Computed values

Calculations on Au [Fm-3m] (+1.6% uniaxial strain along [001]) with r²SCAN+D3(BJ) yield a density of states within about 0.2 eV of the Fermi level of 0.269 states/eV per atom, a mean Fermi velocity of 14.35 10⁵ m/s, an energy relative to the unstrained cell of 0.524 meV/atom and a uniaxial stress, positive in tension of 0.654 GPa. With PBE, we obtain for trigonal AlMoN2 [P-3m1] a density of states within about 0.2 eV of the Fermi level of 0.291 states/eV per atom and a mean Fermi velocity of 6.335 10⁵ m/s. With PET-OMat-S (machine-learned potential), we obtain for cubic Sr4GeBr4 [P-43m] a shear modulus (Hill average) of 4.02 GPa, a Young's modulus (Hill average) of 11.39 GPa, an elastic constant C11 of 30.80 GPa, an elastic constant C12 of 18.75 GPa and an elastic constant C44 of 3.05 GPa. With PBE, we obtain for monoclinic ordered Sc0.75Ga0.25N [C2/m] a formation energy of -1.5 eV per atom. With HSEsol, we obtain for trigonal MgZn2O3 [P-3m1] (under 9 GPa) a calculated smallest direct gap of 3.720 eV. Experimentally, MgZn2O3 (alloy, P63mc) has a band gap of 3.99 eV (film, optical transmission). With PET-OMat-S+D3(BJ) (machine-learned potential), we obtain for HgSnS3 [R-3] an elastic constant C44 of 5.32 GPa and a Poisson's ratio (Hill average) of 0.355. Calculations on trigonal ZnSiN2 [P3m1] with PET-MAD-S 1.6 (machine-learned potential) yield a bulk modulus of 184 GPa. With SCAN, we obtain for Mg2CdZn2O5 [R3m] (remark: doubtful: it includes the strain energy of another functional's geometry) a formation energy of -2.0 eV per atom. With PBE+D2, we obtain for a sheet of CPH6F (remark: doubtful) an ionization potential of 6.7 eV. Calculations on monoclinic Pb3Sn2S5 [C2/m] (sheared by +1.12% between the [100] and [010] axes) with PET-MAD-S 1.6 (machine-learned potential) yield an energy relative to the unstrained cell of -7.772 meV/atom and a shear stress of 0.189 GPa. Calculations on tetragonal Au8O3S [P-42m] with PBE (remark: doubtful: it includes the strain energy of another functional's geometry) yield a formation energy of 0.1 eV per atom. With PBE0@PBE, we obtain for a freestanding sheet of Sb2SeTe2 (uniaxial strain of +0.75% parallel to the shortest primitive vector) a calculated smallest direct gap of 1.691 eV.